Ag2AsTeS4 (P1)
functional: r2SCAN+rVV10
unscreened plasma energy of free electrons: 2.17 eV
least unscreened plasma energy over polarisations: 0.60 eV
lowest plasmon: 17.33 eV
interband onset: 0.53 eV
sunlight absorbed by an opaque piece: 73 %
daylight through a 10 nm film: 61 %

LiGdCu2F8 (I422)
functional: r2SCAN+U
site moments (Gd): 6.87 μB
site moments (Cu): -0.80 μB
site moments (F): -0.05 μB

Ru3Zn (P-6m2)
functional: r²SCAN
states at the Fermi level per eV per atom of its element (Ru 4d): 0.56
states at the Fermi level per eV per atom of its element (Zn 3d): 0.014

C16H16N2O10Zn (P1)
functional: r2SCAN+rVV10 shifted to the HSE06 gap
refractive index at 589 nm (at 43° from c): 1.56
refractive index at 589 nm (at 47° from a): 1.82
refractive index at 589 nm (at 5° from b): 1.87

K2SrCr2O8 (potassium strontium chromium oxide) (R-3m)
functional: r²SCAN
electron effective mass: 4.50 electron masses

Cs2V2O5 (cesium vanadium oxide) (C2/m)
functional: r2SCAN+U shifted to the HSE06 gap
refractive index at 589 nm (along b): 1.97
refractive index at 589 nm (perpendicular to the bc plane): 1.98
refractive index at 589 nm (along c): 2.02

RbLiHfSe3 (rubidium lithium hafnium selenide) (P21/m)
functional: r2SCAN+rVV10
electron mass (along b): 0.28 m_e
electron mass (along a): 2.0 m_e
electron mass (normal to the ab plane): 46 m_e

Ti-Re-Rh compound Ti3ReRh2 (P4/mmm)
functional: r²SCAN
states at Fermi level with spin-orbit coupling: 0.59 per eV per atom

CsRbCl2F2 (I4mm)
functional: r2SCAN shifted to the HSE06 gap
refractive index at long wavelengths: 1.66
electronic permittivity: 2.75
refractive index at 589 nm: 1.70
birefringence at long wavelengths: 0.487
birefringence at 589 nm: 0.567
onset of direct absorption at 1 per μm: 4.85 eV

Mg(BF4)2 (C2/c)
functional: r2SCAN+rVV10
mean Bader basin volume (Mg): 4.7 Å³
mean Bader basin volume (B): 1.0 Å³
mean Bader basin volume (F): 14.7 Å³

K3ReO2(CN)4 (P-1)
functional: r²SCAN
elastic constant (C44): 9.9 GPa
elastic constant (C55): 9.2 GPa
elastic constant (C66): 6.9 GPa
elastic constant (C14): -1.6 GPa
elastic constant (C15): 2.8 GPa
elastic constant (C16): 3.0 GPa

Gd2Ti2O7 (gadolinium titanium oxide) (C2/m)
functional: r²SCAN
calculated least direct gap slope with log volume: -0.77 eV
log moment slope with log volume: 0.02
hydrostatic bulk modulus: 115 GPa
experimental value: Gd2Ti2O7 (Fd-3m): bulk modulus 176 GPa (high-pressure X-ray diffraction)

KAuNpSe3 (potassium gold neptunium selenide) (Cmcm)
functional: r2SCAN+rVV10
sizes of spin moments (with spin-orbit coupling, Np): 2.95 μB
net spin moment (with spin-orbit coupling): 2.88 μB per formula unit

Ni-Ag-Sn compound NiAgSn6 (R-3)
functional: r²SCAN
nearest neighbours (Ni–Sn): 2.53 Å
nearest neighbours (Ag–Sn): 2.87 Å

NiZn4 (I4/m)
functional: r²SCAN
field gradient Vzz (Ni): 0.25 ×10²¹ V/m²
field gradient's asymmetry (Ni): 0.00
quadrupole coupling size (Ni): 0.980 MHz
highest NQR line (Ni): 0.490 MHz
field gradient Vzz (Zn): 2.71 ×10²¹ V/m²
field gradient's asymmetry (Zn): 0.92

K2MgH4 (potassium magnesium hydride) (I4/mmm)
functional: HSE06
calculated band gap: 4.5 eV

Nb-Fe-Al compound NbFe3Al2 (C2/m)
functional: r²SCAN
magnetic moment: 0.0 μB per atom

PbFCl-type NdSeF
functional: r²SCAN
electron mass (in the ab plane): 0.30 m_e
electron mass (along c): 1.0 m_e

CsPbPuI6 (cesium lead plutonium iodide) (P312)
functional: r2SCAN+rVV10
formation energy: -1.2 eV per atom

NbBr4 (niobium bromide) (C2/m)
functional: r2SCAN+rVV10
electrons per atom (filled shells, Nb 4d): 3.8
electrons per atom (filled shells, Br 4p): 5.2
band centre from the valence band top (filled shells, Br 4p): -2.58 eV

Mn3ZnC2 (manganese zinc carbide) (P63/mmc)
functional: r²SCAN
mean Bader charge (Mn): 0.98 e
mean Bader charge (Zn): -0.22 e
mean Bader charge (C): -1.35 e

La-Pd-Al compound La2Pd2Al (P4/mbm)
functional: r²SCAN
field gradient Vzz (La): 5.84 ×10²¹ V/m²
field gradient's asymmetry (La): 0.86
quadrupole coupling size (La): 29.1 MHz
highest NQR line (La): 5.74 MHz
field gradient Vzz (Pd): 13.0 ×10²¹ V/m²
field gradient's asymmetry (Pd): 0.78

Ca-Mg-Pd compound CaMg4Pd5 (P4/mmm)
functional: r²SCAN
reflectance (450 nm): 55 %
reflectance (550 nm): 65 %
reflectance (633 nm): 70 %
reflectance (650 nm): 70 %

Na2TiOS2 (P21/c)
functional: r²SCAN
nearest neighbours (Ti–O): 1.84 Å
nearest neighbours (Ti–S): 2.23 Å
nearest neighbours (Na–O): 2.46 Å
nearest neighbours (Na–S): 2.81 Å